{"formula": "α-quartz SiO2", "case": "-3% uniaxial strain along [1-100]", "xc": "GGA-PBEsol", "lowest optical phonon at the zone centre (negative if imaginary) [cm⁻¹]": 122.8, "mean electronic relative permittivity": 2.517, "long-wavelength refractive index (mean over directions)": 1.587, "measured": "unstrained SiO2 (quartz, P3121): refractive index = 1.544 (optical frequencies); unstrained SiO2 (α-quartz, P3121): electronic permittivity = 2.4"}
{"formula": "C5 Pb1 Si4", "sg": "R3m", "xc": "GFN1-xTB (tight binding)", "calculated band gap [eV]": 1.37}
{"formula": "BiSbTe3", "case": "sheet", "xc": "HSE", "remark": "doubtful", "electron affinity [eV]": 4.42}
{"formula": "ZrCl4", "sg": "P2/c", "case": "-2.4% biaxial strain in the (001) plane", "xc": "HSE06@PBE", "calculated smallest direct gap [eV]": 5.168}
{"formula": "Ba2ZrTiO6", "sg": "Pmm2", "case": "-3% biaxial strain in the (001) plane, other dimensions held", "xc": "SevenNet-0+D3(BJ) (machine-learned potential)", "energy relative to the unstrained cell [meV/atom]": 32.94, "mean in-plane stress, positive in tension [GPa]": -13.37}
{"formula": "Cr1 Mn1 Si2", "sg": "P21", "case": "+3% uniaxial strain along [010], other dimensions held", "xc": "GGA-PBE", "remark": "doubtful", "energy relative to the unstrained cell [meV/atom]": 10.84}
{"formula": "RuPtInSb", "sg": "Cm", "case": "-1.2% biaxial strain in the (001) plane", "xc": "r²SCAN", "volume [Å³ per atom]": 19.0}
{"formula": "Al4 Ni3", "sg": "C2/m", "xc": "DFT-LDA", "density of states within about 0.2 eV of the Fermi level [states/eV per atom]": 0.480}
{"formula": "Co2 Ge1 Ni1", "sg": "Fm-3m", "xc": "r²SCAN", "remark": "doubtful", "volume [Å³ per atom]": 11.3}
{"formula": "Ga3 Li1", "sg": "Pm-3m", "xc": "DFT-LDA", "remark": "doubtful", "mean Fermi velocity [10⁵ m/s]": 13.01}
{"formula": "O5 Ta2", "sg": "I4/mmm", "xc": "SevenNet-0 (machine-learned potential)", "volume [Å³ per atom]": 19.3, "measured": "O5 Ta2 (Pmmm): volume = 12.73 Å³/atom (diffraction)"}
{"formula": "Li1 Nb1 O3", "sg": "P4mm", "xc": "GGA-PBEsol", "formation energy [eV per atom]": -2.58, "measured": "Li1 Nb1 O3 (hexagonal, R3c): formation enthalpy = -1365.2 kJ/mol (298 K)"}
{"formula": "Pt3PdSi4", "sg": "Pm", "xc": "MACE-MPA-0 (machine-learned potential)", "shear modulus (Hill average) [GPa]": 65.79, "Young's modulus (Hill average) [GPa]": 175.8}
{"formula": "Co1 Ge1 O3", "sg": "C2/c", "case": "spins ferromagnetic", "xc": "GGA-PBEsol", "calculated band gap [eV]": 0.00}
{"formula": "Br4 Cs6 O1", "sg": "R-3c", "case": "-2.25% biaxial strain in the (10-10) plane, other dimensions held", "xc": "GGA-PBEsol", "energy relative to the unstrained cell [meV/atom]": 4.417, "mean in-plane stress, positive in tension [GPa]": -0.756}
{"formula": "Br3 Cl3 Cs2 Pb1 Sn1", "sg": "Pm", "case": "at 1.5 GPa", "xc": "PBE+D3(BJ)", "electron effective mass [electron masses]": 0.19}
{"formula": "diamond (C)", "xc": "GFN1-xTB (tight binding)", "remark": "without LO-TO splitting", "highest zone-center phonon [cm⁻¹]": 1320, "measured": "highest zone-centre phonon = 1332 cm⁻¹ (diamond, single crystal, Raman)"}
{"formula": "Cu3 Se1 Ta1 Te3", "sg": "R3m", "case": "-2.4% biaxial strain in the (10-10) plane", "xc": "PET-OMat-S+D3(BJ) (machine-learned potential)", "volume [Å³ per atom]": 23.0}
{"formula": "Ga2 K1 Na1 Te4", "sg": "I422", "case": "+2% uniaxial strain along [110]", "xc": "r²SCAN", "volume [Å³ per atom]": 31.4}
{"formula": "Al1 Ga1 In2 N4", "sg": "Pc", "case": "+0.8% biaxial strain in the (001) plane", "xc": "GFN1-xTB (tight binding)", "volume [Å³ per atom]": 14.8}
{"formula": "Co1 Pd1", "sg": "R-3m", "case": "at 3 GPa", "xc": "GGA-PBEsol", "volume [Å³ per atom]": 12.6}
{"formula": "tetragonal CaC2", "xc": "GGA-PBE", "volume [Å³ per atom]": 16.2, "measured": "CaC2 (P-1): volume = 16.32 Å³/atom (diffraction)"}
{"formula": "Hf1 Nb2 Si4 Ta1", "sg": "Pmmm", "case": "at 10 GPa", "xc": "GGA-PBE", "density of states within about 0.2 eV of the Fermi level [states/eV per atom]": 0.458}
{"formula": "P3 Zn1", "sg": "R-3m", "xc": "GGA-PBE", "volume [Å³ per atom]": 17.3}